r2SCAN meta-GGA predicts that the (110) surface of cubic double perovskite Ba₂ZnWO₆ has a surface energy of 0.96 J/m².

r2SCAN meta-GGA gives Pt3B (P6322) a share of the equilibrium shape on {0001} of 5.6 %.

a Pourbaix diagram (r²SCAN, with tabulated energies of ions and oxides) gives monoclinic Zr₈C₃N₂ (C2/m) (pH: 7) a driving force to decompose in water at pH 7 and 1.23 V of 6.72 eV per atom, a share of its atoms other than O and H that dissolve or leave as gas at pH 7 and 1.23 V of 38 % and a volume of the solids with oxygen that it turns into at pH 7 and 1.23 V, over its own of 1.4.

r2SCAN meta-GGA gives orthorhombic Ag₂HgSiO₄ (Pmn2₁) a volume of 14.3 Å³ per atom.

r2SCAN meta-GGA predicts that tetragonal Pt₄Au₅ (I4/mmm) has a volume of 16.4 Å³ per atom.

r2SCAN meta-GGA gives monoclinic Sr₆La₂Bi₃Sb₃ (C2) a calculated band gap of 0.87 eV.

r²SCANh predicts that Ca8Ge7SiO24 (P-1) has a volume of 10.1 Å³ per atom.

r²SCAN+rVV10 gives trigonal Bi₂S (P3̄m1) a net moment of 0.00 μB per atom.

r²SCAN+rVV10 predicts that Rh2NbIn (I4/mmm) has an energy of formation of -0.53 eV per atom.

r2SCAN meta-GGA gives a neutral Ca vacancy in CaNiIrSi2 (I-4m2) (Ca-rich) a defect formation energy of 3.31 eV.

r2SCAN meta-GGA gives orthorhombic ScNi₃B₂ (Imma) an energy of formation of -0.56 eV per atom.

HSE06 hybrid DFT gives rhombohedral CsNiAsO₄ (R3̄) a calculated least direct gap of 4.78 eV, a density of 4.70 g/cm³ and an energy above competing phases of -33 meV/atom.

r2SCAN meta-GGA gives the (100) surface of orthorhombic Ca₇Ge₃N₂ (Cmmm) a surface energy of 0.64 J/m².

RPA, on RPBE's structures gives the (100) surface of monoclinic ZrTiC (C2/m) (sites: 1) an adsorption energy of H in the RPA of -1.38 eV.

HSE06 with spin-orbit coupling where it matters, at 300 K gives rhombohedral CdAlSbTe (R3m) a density-of-states mass of the holes in HSE06 of 0.34 mₑ.

RPBE gives the (201̄) surface of monoclinic Fe₃Sn₄ (C2/m) a work function of 4.06 eV.

HSE06 hybrid DFT predicts that orthorhombic SrIn₂Se₄ (Fddd) has a calculated band gap of 2.55 eV.

r²SCAN+rVV10 gives cubic Pa₂Os₆B (Fm3̄m) an energy of formation of -0.38 eV per atom.

r2SCAN meta-GGA gives the (101̄0) surface of hexagonal BaNb₄O₁₁ (P6₃22) a surface energy of 0.87 J/m².

r2SCAN meta-GGA gives tetragonal HgCdO₂ (I4̄2d) a volume of 17.0 Å³ per atom. As measured, HgCdO2 (C2/m) has a volume of 15.04 Å³/atom (diffraction).

r2SCAN meta-GGA predicts that monoclinic ZrTi₃N (Cm) has a density of 5.25 g/cm³, an energy above competing phases of 80 meV/atom, a cohesive energy of 5.71 eV/atom and a states at Fermi level of 0.81 per eV per atom.

the study of a defect (r²SCAN, against HSE06's band edges) gives Cu on Cd's site in CdGaON (Pca21) a defect's formation energy in mid-gap, under the growth that favours it of 1.65 eV.

r2SCAN meta-GGA predicts that hexagonal YHf₂B₆ (P6/mmm) has a shear modulus of 225 GPa and a Young's modulus of 506 GPa.

HSE06 hybrid DFT gives wurtzite ZnO a bulk modulus in HSE06 of 145 GPa, a shear modulus in HSE06 of 47 GPa and a Young's modulus in HSE06 of 127 GPa. As measured, ZnO (P63mc) has a bulk modulus of 143 GPa (wurtzite), a shear modulus of 45.55 GPa (wurtzite, single crystal, 293 K, Hill average from single-crystal constants, ultrasonic pulse) and a Young's modulus of 125 GPa (ceramic, approximate, extrapolated to zero porosity, ultrasonic velocity).